Simulation summary

DFT (r2SCAN) run on hexagonal yttrium oxide (0001) (space group P3̄m1), t_film = 5.8 Å finished: valence band maximum below the vacuum level = 6.67 eV
PBE+D3(BJ) run on B₆C₃SeS₂, sheet (remark: doubtful) finished: valence band maximum below the vacuum level = 4.76 eV
DFT-PBE run on orthorhombic ruthenium ditelluride (010), t_film = 6.4 Å finished: valence band maximum below the vacuum level = 4.70 eV
DFT-PBE run on MgGeO3 (space group C2/m), (001) surface, 17.8 Å film finished: valence band maximum below the vacuum level = 7.00 eV
HSE06@PBE run on HfZrSe4 (space group P21/m), sheet, 2 layers (remark: doubtful: the step to a band edge, which was taken from another method's bands, may not hold here) finished: valence band maximum below the vacuum level = 5.88 eV
DFT-PBEsol run on Sc₂InAl₃N₆ (101̄0) (space group P31m), t_film = 9.8 Å finished: valence band maximum below the vacuum level = 4.37 eV
DFT (r2SCAN) run on silver aluminum sulfide (AgAlS₂) (space group P3m1), (112̄0) surface plane, t_film = 15.7 Å finished: valence band maximum below the vacuum level = 6.00 eV
DFT-PBEsol run on Pb₃CdTe₄ (112̄0) (space group R3̄m), t_film = 6.7 Å finished: valence band maximum below the vacuum level = 4.65 eV
DFT (LDA) run on MgBi₂O₆ (100) (space group P4₂/mnm), t_film = 9.7 Å finished: valence band maximum below the vacuum level = 8.04 eV
DFT-PBEsol run on bismuth antimonide (BiSb) (space group R3m), (112̄0) surface plane, t_film = 11.0 Å finished: valence band maximum below the vacuum level = 4.23 eV
DFT-PBEsol run on In₅N₂P₃ (100) (space group Imm2), t_film = 3.9 Å finished: valence band maximum below the vacuum level = 5.47 eV
DFT (LDA) run on hexagonal cadmium sulfide (112̄0), t_film = 8.4 Å finished: valence band maximum below the vacuum level = 6.35 eV [measured: CdS (P63mc): ionisation energy 7.26 eV (photoemission)]
DFT-PBE run on NaSrP (101̄0) (space group P6̄2m), t_film = 13.3 Å finished: valence band maximum below the vacuum level = 2.69 eV
r2SCAN+D3(BJ) run on barium diselenide (BaSe₂) (space group C2/c), (010) surface plane, t_film = 9.6 Å finished: valence band maximum below the vacuum level = 4.45 eV
HSE06@PBE run on cadmium telluride (CdTe), (110) surface plane, t_film = 14.0 Å finished: valence band maximum below the vacuum level = 5.70 eV [measured: ionisation energy 5.8 eV ((110) face)]
PBE+D3(BJ) run on 3R-MoSSe, sheet, layer number N = 1 (remark: doubtful) finished: valence band maximum below the vacuum level = 6.01 eV
DFT (LDA) run on AlB₂N₃ (010) (space group Cm), t_film = 4.0 Å finished: valence band maximum below the vacuum level = 5.48 eV
DFT (LDA) run on Ge₂Sb₂Se₅ (space group P3̄m1), sheet, layer number N = 1 finished: valence band maximum below the vacuum level = 5.47 eV
r2SCAN+D3(BJ) run on ordered In₀.₂₅Ga₀.₇₅Se (space group Cm), sheet, layer number N = 1 (remark: doubtful) finished: valence band maximum below the vacuum level = 6.04 eV
LAK run on ordered Sn₀.₂₅Si₀.₇₅ (112̄0) (space group P3m1), 10.0 Å thick hydrogen-passivated film finished: valence band maximum below the vacuum level = 4.75 eV
HSE06@PBE run on 3R-MoS2 (space group R3m), sheet, 1 layer finished: valence band maximum below the vacuum level = 6.03 eV [measured: MoS2 (2H monolayer, P63/mmc): ionisation energy 6.02 eV (monolayer, UPS)]
HSE06@PBE run on InSb3Se3Te3, sheet (remark: doubtful) finished: valence band maximum below the vacuum level = 5.53 eV
DFT (LDA) run on indium monosulfide (InS) (space group P6₃/mmc), sheet, 2 ML finished: valence band maximum below the vacuum level = 6.23 eV
WC run on ZnSe, (110) film, about 12 Å thick, with S for the outermost Se finished: valence band maximum below the vacuum level = 5.62 eV
DFT-PBE run on Si2CGe (space group Pmc21), (110) surface, 6.0 Å film finished: valence band maximum below the vacuum level = 4.91 eV
WC run on Cd₂ZnS₂Se (100) (space group Imm2), t_film = 4.1 Å finished: valence band maximum below the vacuum level = 5.99 eV
DFT-PBE run on Pb2SSe (space group R-3m), (11-20) surface, 4.3 Å film finished: valence band maximum below the vacuum level = 4.81 eV
HSE06@PBE run on ordered GaP₀.₈As₀.₂ (100) (space group Imm2), t_film = 5.9 Å finished: valence band maximum below the vacuum level = 5.75 eV
DFT-PBE run on CdInAlO₄ (112̄0) (space group R3m), t_film = 8.4 Å finished: valence band maximum below the vacuum level = 5.83 eV
DFT (LDA) run on stibnite antimony trisulfide, sheet, 2 ML finished: valence band maximum below the vacuum level = 5.55 eV
r2SCAN+D3(BJ) run on CdI2-type hafnium disulfide, sheet, layer number N = 1 finished: valence band maximum below the vacuum level = 6.70 eV
RPBE run on baddeleyite (zirconia), (010) surface plane, t_film = 7.9 Å finished: valence band maximum below the vacuum level = 3.33 eV